trigonal ordered GaP0.5As0.5 (space group P3m1), +3% (0001) biaxial strain by HSE06@PBE => theoretical band gap 1.24 eV; vs measured: unstrained GaP0.5As0.5 (alloy, F-43m): band gap 2.0 eV (300 K)
orthorhombic ordered SnS1.5Se0.5 (space group Pmc21), +1.2% uniaxial strain parallel to [010] by PBE+D3(BJ) (remark: doubtful) => hole mass (harmonic mean over directions) 0.800 m_e
NbFeCoSi (space group F-43m), +3% uniaxial strain along [110], other dimensions held by PBEsol => density of states within about 0.2 eV of the Fermi level 0.318 states/eV per atom, mean Fermi velocity 2.507 10⁵ m/s, spin polarisation near the Fermi level 85.97 %, largest spin moment on one atom 1.096 μB, uniaxial stress, positive in tension 9.831 GPa
rhombohedral V2Ti4ZrN7 (space group R3m), -1% (0001) biaxial strain by PBE => density of states within about 0.4 eV of the Fermi level 0.518 states/eV per atom, mean in-plane stress, positive in tension -5.298 GPa
Ti3C2 (space group R3m), +3% biaxial strain in the (0001) plane by PET-OMat-S (machine-learned potential) => volume 12.7 Å³/atom
Mo2SeTe3, sheet, +0.5% uniaxial strain along a shortest lattice vector by WC => theoretical band gap 1.14 eV
rhombohedral Al2YLaO6 (space group R32), -0.8% uniaxial strain parallel to [0001] by PBE => energy relative to the unstrained cell 0.740 meV/atom, uniaxial stress, positive in tension -2.652 GPa
hexagonal ZrLa2N2S2 (space group P-6m2) by r2SCAN => theoretical band gap 0.64 eV
monoclinic ordered CoGe0.5Si0.5 (space group P21), +1.2% uniaxial strain parallel to [001] by r2SCAN => energy relative to the unstrained cell 1.152 meV/atom, uniaxial stress, positive in tension 2.722 GPa
trigonal Se (elemental selenium) (space group P3121) by PBE+D3(BJ) => elastic constant C33 98.60 GPa, elastic constant C44 37.23 GPa, Poisson's ratio (Hill average) 0.220; vs measured: C33 74.1 GPa, C44 14.9 GPa (hexagonal, single crystal, 300 K), Poisson's ratio 0.27
tetragonal GeSc2Te4 (space group I-4m2) by B3PW91 => theoretical smallest direct gap 1.118 eV
hexagonal NbSiC2 (space group P63mc) by PBE (remark: doubtful: it includes the strain energy of another functional's geometry) => energy of formation 0.11 eV/atom
monoclinic RuZrCa2O6 (space group C2/m) by PBE => mean distance from the Ca site to its 12 nearest neighbours 2.832 Å
monoclinic PdAs6H12O4 (space group C2/m) by SevenNet-0 (machine-learned potential) (remark: doubtful: it includes the strain energy of another functional's geometry) => energy of formation -0.17 eV/atom
monoclinic Ru2PS2Br (space group P21), +0.75% (001) biaxial strain by LDA => lattice constant a 5.745 Å, lattice constant b 5.711 Å, lattice constant c 5.732 Å, density 6.662 g/cm³, mean distance to the nearest neighbour 2.256 Å, shortest distance from Br to its first shell of neighbours 2.464 Å
cubic ordered Si0.5Sn0.5 (space group Fm-3m) by LDA => density of states within about 0.2 eV of the Fermi level 0.545 states/eV per atom, mean Fermi velocity 12.91 10⁵ m/s
ilmenite-type NiMnO3 by r2SCAN+rVV10 => elastic constant C44 114.6 GPa, largest spin moment on one atom 2.410 μB, Poisson's ratio (Hill average) 0.279, longitudinal speed of sound in a polycrystal 8.007 km/s, transverse speed of sound in a polycrystal 4.430 km/s, elastic Debye temperature 700.9 K; vs measured: ordered moment 2.2 μB (for Mn, neutron diffraction)
TaMoS3Se (space group P3m1), +2% biaxial strain in the (0001) plane by r2SCAN => density of states within about 0.2 eV of the Fermi level 0.406 states/eV per atom
SnPbSi (space group Cm), on the lattice of SnGeSi by LDA => density of states within about 0.2 eV of the Fermi level 0.037 states/eV per atom
NiCu7 (space group C2/m) by PBEsol => density of states within about 0.2 eV of the Fermi level 0.384 states/eV per atom
SnZrSSe3, nanosheet, +1.2% uniaxial strain along the shortest lattice vector by vdW-DF-C09 => theoretical band gap 0.00 eV
rhombohedral ordered TiAl0.5Ga0.5O3 (space group R3), +3% (0001) biaxial strain by PBEsol => strain normal to the (0001) plane -2.667 %
2H-molybdenum(IV) telluride (space group P63/mmc), under 1.5 GPa pressure by LDA => mean electron mass 0.42 m_e
NaV4BiO8 (space group R3m) by SevenNet-0 (machine-learned potential) (remark: doubtful: it relaxed to a cell whose proportions differ from the given one's by over 8%) => volume 12.6 Å³/atom
monoclinic MgTiO3 (magnesium titanium trioxide) (space group C2/c) by PBE => volume 12.8 Å³/atom; vs measured: MgTiO3 (R-3): volume 10.26 Å³/atom (diffraction)
VNbS4, sheet, -1% uniaxial strain along a shortest lattice vector by LDA => net moment 0.00 μB/atom
hexagonal ordered MnS0.5Se0.5 (space group P-6m2), -1% uniaxial strain parallel to [1-100] by PBEsol => lattice constant a 3.488 Å, lattice constant c 5.949 Å, density 5.824 g/cm³, mean distance to the nearest neighbour 2.472 Å, shortest distance from Se to its first shell of neighbours 2.563 Å, longest distance from Se to its first shell of neighbours 2.571 Å
Pb3Se2Te (space group P-3m1), +1.5% biaxial strain in the (0001) plane, other dimensions held by GFN1-xTB (tight binding) => energy relative to the unstrained cell 7.677 meV/atom, mean in-plane stress, positive in tension 2.941 GPa
tetragonal VCdSrO4 (space group I4mm) by r2SCAN => net moment 0.14 μB/atom
rhombohedral ordered In0.5Al0.5P (space group R3m), +2% (0001) biaxial strain by r2SCAN => hole mass (harmonic mean over directions) 0.327 m_e
cubic Cd2RuLi (space group Fm-3m), in the LiRuIn2 lattice by PBE (remark: doubtful) => density of states within about 0.2 eV of the Fermi level 0.592 states/eV per atom
In2TeS (space group Ima2), at 2 GPa by PBE => volume 28.3 Å³/atom